{"compound": "Co3S4", "space_group": "Fd-3m", "method": "PBE", "formation enthalpy [eV per atom]": -0.45, "expt.": "formation enthalpy = -359 kJ/mol (cubic, 298 K)"}
{"compound": "LiReO4", "space_group": "F-43m", "method": "r2SCAN", "volume [A^3/atom]": 25.0, "expt.": "LiReO4 (P-1): volume = 14.47 Å³/atom (diffraction)"}